Task: estimate the DFT-PBE result for the (10-10) surface plane of GaAl2B3N3P3 in No. 157 (film thickness 9.6 Å).
Answer: mean distance to the nearest neighbour 1.724 Å, distance between the film's outermost nuclei 8.458 Å and shortest distance between two atoms 1.411 Å

Task: estimate the GFN1-xTB (tight binding) result for ordered AlP0.25As0.75 in No. 25.
Answer: shear modulus (Hill average) 30.51 GPa, Young's modulus (Hill average) 79.73 GPa, highest zone-centre vibration of the computed cell 404.4 cm⁻¹, Poisson's ratio (Hill average) 0.307, Vickers hardness (empirical estimate) 4.607 GPa and longitudinal speed of sound in a polycrystal 5.587 km/s

Experimentally, SnS2 (P-3m1) has an ionisation energy of 6.54 eV.
Task: estimate the DFT-HSE06 result for a sheet of 2H-SnS2 in P-3m1 (4 layers).
Answer: ionization energy 7.23 eV

Q: What does DFT-PBE give for Ta incorporated on the Hf sublattice (TaHf) (site 2 of 2) in ordered HfGe0.5Si0.5O4 in No. 5 (1 in every 4 substituted) (remark: doubtful)?
A: The largest spin moment on one atom is 0.426 μB.

In the lab, bulk Y2O3 (Ia-3) shows a band gap of 5.6 eV (approximate value).
Q: What does HSE06@PBE give for the (0001) surface of Y2O3 in R-3c (12.7 Å film)?
A: The calculated smallest direct gap is 3.824 eV.

Q: What does DFT-PBEsol give for the (001) surface plane of TiGe2O6 in No. 5 (film thickness 5.8 Å)?
A: The mean distance to the nearest neighbour is 1.744 Å, the distance between the film's outermost nuclei is 2.923 Å and the shortest distance between two atoms is 1.716 Å.

Q: What does rev-vdW-DF2 give for a 2D sheet of AlCl3 in No. 12 (2-layer slab)?
A: The electron affinity is 2.68 eV.

Task: estimate the DFT-r2SCAN result for SnHfSi2O8 in No. 82 (remark: doubtful).
Answer: hole mass (harmonic mean over directions) 1.646 m_e

Q: What does DFT-r2SCAN give for the (001) surface of InCl in Cmcm (20.3 Å film)?
A: The surface energy is 0.14 J/m².

Task: estimate the DFT-PBEsol result for the (010) surface of GeSi2N4 in P21/m (4.5 Å film).
Answer: electron affinity 5.25 eV

Experimentally, TaS2 (phase not stated) has a formation enthalpy of -354 kJ/mol (298.15 K).
Q: What does PBE+D3(BJ) give for 3R-TaS2?
A: The formation energy is -1.19 eV per atom.

Q: What does DFT-PBEsol give for the (110) surface plane of BaGe5 in No. 74 (film thickness 4.2 Å)?
A: The mean distance to the nearest neighbour is 2.626 Å, the distance between the film's outermost nuclei is 3.086 Å and the shortest distance between two atoms is 2.484 Å.

Q: What does DFT-PBE give for the (110) surface of HfSiO4 in F-43m (5.8 Å film)?
A: The ionization energy is 5.27 eV.

Q: What does SCAN give for the (010) surface plane of TiSiO4 in No. 65 (film thickness 15.9 Å)?
A: The ionization energy is 7.89 eV.

Measurements on WS2 (R3m) find an optical gap of 2.02 eV (film, 1 layer, photoluminescence band centre).
Q: What does PBEsol+D3(BJ)-ATM+SOC give for a 2D sheet of 3R-WS2 in No. 160 (4-layer slab)?
A: The calculated band gap is 0.68 eV.

Q: What does DFT-PBEsol give for the (11-20) surface plane of ordered Cd0.5Zn0.5S in No. 160 (film thickness 7.9 Å)?
A: The ionization energy is 6.04 eV.

In experiments on Sb (A7, R-3m), the work function is 4.56 eV (photoelectric).
Q: What does PBE+D3(BJ) give for the (0001) surface plane of rhombohedral Sb in No. 166 (film thickness 11.1 Å)?
A: The work function is 4.39 eV.

Task: estimate the SevenNet-0 (machine-learned potential) result for ScInSi2O7 in C2.
Answer: volume 12.1 Å³ per atom

Task: estimate the DFT (LDA) result for the (100) surface plane of LaSbTe in No. 129 (film thickness 8.7 Å).
Answer: electron affinity 4.43 eV

Task: estimate the DFT (LDA) result for In2SSe2 in No. 8.
Answer: calculated smallest direct gap 0.548 eV

Q: What does DFT (LDA) give for HfZr2N3 in I4/mmm (remark: doubtful: it includes the strain energy of another functional's geometry)?
A: The formation energy is -2.18 eV per atom.

In the lab, Si (Fd-3m) shows a volume of 20.02 Å³/atom (diffraction).
Task: estimate the DFT-PBEsol result for open-framework Si (Si24).
Answer: volume 21.6 Å³ per atom

Task: estimate the DFT-PBE result for a (10-10)-cut slab of SnAuY (film thickness ~8 Å).
Answer: density of states within about 0.2 eV of the Fermi level 0.524 states/eV per atom

As measured, SnCo2V (Fm-3m) has a saturation moment per atom of 0.3 μB (L2_1).
Q: What does DFT-PBEsol give for full-Heusler SnCo2V?
A: The magnetic moment is 0.74 μB per atom.